DFT results

Task: estimate the GGA-PBEsol result for orthorhombic NaH₂N (+1.5% uniaxial strain parallel to [001]).
Answer: atomic volume 11 Å^3/atom
As measured, unstrained NaH2N (Fddd) has a volume of 11.79 Å³/atom (diffraction).